Simulation summary

Crystal & Symmetry & System & Theory & Theoretical electronic band gap [eV] & measured \\
\hline
HfPtS$_2$Se$_2$ & - & nanosheet & PBEsol & 0.5 & - \\
Ge2SSe & Pmn21 & -1% uniaxial strain along [100] & GW (G0W0@PBE) & 1.1 & unstrained Ge2SSe (alloy, Pnma): band gap 1.28 eV (optical absorption) \\